Computed values

* K2S in Pnma, no. 62: PBEsol hole mass (harmonic mean over directions) 1.886 m_e
* rocksalt LaN: r²SCAN volume 19 Å³ per atom [lab value: volume = 18.50 Å³/atom (diffraction)]
* LiPbP in P4_2/mmc, no. 131: PET-MAD-S 1.6 (machine-learned potential) bulk modulus 38 GPa
* SiSI2 in C2/m, no. 12, uniaxially strained by -3% along [010]: rVV10 lattice constant a 15.09 Å, lattice constant b 3.533 Å, lattice constant c 11.23 Å, density 4.010 g/cm³, mean distance to the nearest neighbour 2.432 Å, shortest distance from S to its first shell of neighbours 2.070 Å
* CoNi4Si10 in Immm, no. 71, (100) biaxial strain, ε = -1%: PBEsol lattice constant a 3.833 Å, lattice constant b 5.287 Å, lattice constant c 18.80 Å, density 5.008 g/cm³, mean distance to the nearest neighbour 2.293 Å, shortest distance from Ni to its first shell of neighbours 2.292 Å
* Cu2TaNbO6 in R3, no. 146: MACE-MPA-0 (machine-learned potential) (remark: doubtful; without LO-TO splitting) highest zone-center phonon frequency 772 cm⁻¹
* KYF4 in R-3m, no. 166, shear strain of +1.5% between the [0001] and [1-100] directions: PBE lowest optical phonon at the zone centre (negative if imaginary) 86.34 cm⁻¹
* alpha-Ti in P6_3/mmc, no. 194, uniaxially strained by +2.25% along [0001]: EAM (force field) (remark: without LO-TO splitting) highest zone-center phonon frequency 296 cm⁻¹
* TaW3Mo2N6 in P3m1, +1.6% biaxial strain in the (0001) plane: SCAN calculated band gap 0.0 eV
* MgInAlO4 in R3m, no. 160: r²SCAN formation energy -2.7 eV per atom
* TiHfCN in R3m, +3% uniaxial strain along [0001]: AM05 density of states within about 0.2 eV of the Fermi level 0.305 states/eV per atom, mean Fermi velocity 6.626 10⁵ m/s
* In2GeSiO7 in Cm, no. 8, (010) biaxial strain, ε = +2.4%: PBE lattice constant a 6.882 Å, lattice constant b 8.632 Å, lattice constant c 5.006 Å, density 5.060 g/cm³, mean distance to the nearest neighbour 1.782 Å, shortest distance from O to its first shell of neighbours 1.634 Å
* TaNbO5 in C2/m, no. 12: PBEsol (remark: doubtful) hole mass (harmonic mean over directions) 2.097 m_e
* Zr4Co2In5 in P2/m, +3% biaxial strain in the (001) plane: PBEsol lattice constant a 7.657 Å, lattice constant b 3.352 Å, lattice constant c 8.766 Å, density 7.825 g/cm³, mean distance to the nearest neighbour 2.690 Å, shortest distance from In to its first shell of neighbours 2.766 Å
* TiNiSi-type MnCoSi, shear strain of +4.5% between the [010] and [100] directions: PBE mean distance to the nearest neighbour 2.321 Å, shortest distance from Mn to its first shell of neighbours 2.462 Å, longest distance from Mn to its first shell of neighbours 2.776 Å
* Ba2LaNbO6 in C2/m, no. 12, under biaxial strain of -3.6% in the (001) plane, other dimensions fixed: r²SCAN mean electron effective mass 0.79 electron masses
* Zr2CN in P4/mmm, no. 123, shear strain of +1.2% between the [110] and [001] directions: WC density of states within about 0.4 eV of the Fermi level 0.266 states/eV per atom
* In2GaAlO6 in P-6m2, no. 187: PBEsol+D3 formation energy -2.1 eV per atom
* La2S2Te in I4/mmm, no. 139, at p = 2 GPa: PBEsol change in volume -4.425 %
* KBiHf2O6 in Amm2, no. 38, at p = 15 GPa: PBEsol calculated band gap 3.7 eV
* Sc2GaAl2Sb5 in Imm2, no. 44: HSE06 calculated band gap 1.3 eV
* LiAsBr4 in C2/m, no. 12: PBE+D3(BJ) mean electronic relative permittivity 5.391, long-wavelength refractive index (mean over directions) 2.322
* RuO2 in P42/mnm, +2.4% biaxial strain in the (001) plane: MACE-MPA-0 (machine-learned potential) energy relative to the unstrained cell 8.492 meV/atom, mean in-plane stress, positive in tension 5.119 GPa
* cubic SnTiO3 in Pm-3m, on the lattice of PbTiO3: r2SCAN+rVV10 calculated smallest direct gap 1.315 eV